hybrid DFT (HSE06) predicts that ordered In0.75Al0.25P (I-42m) has a theoretical smallest direct gap of 1.990 eV. In the lab, In0.75Al0.25P (alloy, P63mc) shows a band gap of 2.05 eV (nanostructure, 300 K, cathodoluminescence).

DFT (r2SCAN) gives Ta3N5 (Cmcm) (+1.5% biaxial strain in the (010) plane) a lowest optical phonon at the zone centre (negative if imaginary) of 82.20 cm⁻¹, a mean lattice thermal conductivity at 300 K of 10.29 W/(m K) and a mean lattice thermal conductivity at 300 K with a single isotope of each element of 10.29 W/(m K).

DFT (PBEsol) gives CdAlSiN3 (P21) (under biaxial strain of -3% in the (100) plane) (remark: without LO-TO splitting) a highest zone-center phonon frequency of 927 cm-1.

PET-OMat-S (machine-learned potential) gives Sc2HfSe4 (Cmmm) a formation energy of -1.56 eV/atom.